First-principles data

[LDA] bcc Ta, -1% strain applied along the [001] axis: mean atomic volume = 17 Å3/atom [lab value: unstrained Ta (Im-3m): volume = 18.01 Å³/atom (diffraction)]
[Stillinger-Weber (force field)] Hg2Cd2SSeTe2 (space group Amm2): mean atomic volume = 30 Å3/atom